Calculated properties

At the WC level, V_S⁰ in Pb2Ni3S2 (R-3m, no. 166) (28 atoms per supercell, pure elements as reference) (remark: doubtful: it includes the strain energy of another functional's geometry) shows a defect formation enthalpy ΔHf of 2.92 eV.
At the HISS level, Zr3Hf2YN6(100) (C2/m, no. 12) (film 13.7 angstroms in thickness) shows a WF of 1.95 eV.
At the hybrid DFT (HSE06) level, alpha-PbO2-type magnesium fluoride(010) (film 11.1 angstroms in thickness) shows a theoretical minimum direct band gap of 8.649 eV. In the lab, bulk MgF2 (P42/mnm) shows a band gap of 12.2 eV.
At the DFT (r2SCAN) level, PdZr2Ge2(100) (P4/mbm, no. 127) (film 9.9 angstroms in thickness) shows a mean nearest-neighbor separation of 2.625 Å, a film thickness t from the outermost nuclear positions of 8.792 Å and a closest atom–atom distance of 2.488 Å.
According to DFT (PBEsol), the (110) surface of Hf3TiPd2 (P4mm) (4.6 Å film) has a DOS within ~0.2 eV of EF of 1.145 states/eV per atom.
According to DFT (r2SCAN), V_O⁰ (site 1 of 2) in RhIrLa2P2O2 (P-4m2, no. 115) (periodic cell with 32 atoms) has a DOS within ~0.4 eV of EF of 0.490 states/eV per atom.
According to BLYP, Br substituting for S (next to 4 Ba and 2 La) in Ba5La3S8 (R-3m) (1 in 16) (remark: doubtful: it includes the strain energy of another functional's geometry) has a substitution energy of 1.40 eV.
According to BLYP, Ir4TiSc3(110) (P4/mmm, no. 123) (film 6.6 angstroms in thickness) (remark: doubtful: it includes the strain energy of another functional's geometry) has a surface energy of 1.47 J/m2.
According to DFT (r2SCAN), Ti4Pt5Zn (P4/mmm) has a cell parameter a of 2.815 Å, a lattice parameter c of 18.97 Å, a mass density of 13.61 g/cm3, a mean nearest-neighbor separation of 2.741 Å and a closest atom–atom distance of 2.693 Å.
At the DFT (PBEsol) level, Ga substituting for B in FeNiB (Pnma) (25% Ga) shows a DOS within ~0.4 eV of EF of 0.664 states/eV per atom, a spin polarization P close to the Fermi level of -44.05 %, a total spin moment ms of the cell of 9.571 μ_B and a largest local magnetic moment (spin contribution) of 2.386 μ_B.
According to HISS, silicon(110) (P21/m, no. 11) (9.7 Å thick hydrogen-passivated film) has a theoretical Eg of 1.96 eV. In the lab, bulk Si (diamond cubic, Fd-3m) shows a band gap of 1.12 eV (300 K, absorptance spectroscopy with Tauc analysis).
According to vdW-DF3-opt2, the (100) surface of Ti5In2Bi (I4/mmm) (6.3 Å film) has a DOS within ~0.2 eV of EF of 1.354 states/eV per atom.
At the hybrid DFT (HSE06) level, Ga6FeY2 (Fm-3m, no. 225) (remark: doubtful) shows a mean atomic volume of 18.5 A^3/atom.
At the DFT (r2SCAN) level, RhPSe(110) (P213, no. 198) (film 8.2 angstroms in thickness) shows a surface energy of 1.87 J/m2.
According to vdW-DF2, W2NbSe6 (Cm, no. 8) has a theoretical Eg of 0.00 eV.
At the hybrid DFT (HSE06) level, Sc substituting for Mg in chalcopyrite MgSiAs2 (I-42d) (1 in 16) (remark: doubtful: it includes the strain energy of another functional's geometry) shows a substitution energy of 0.34 eV.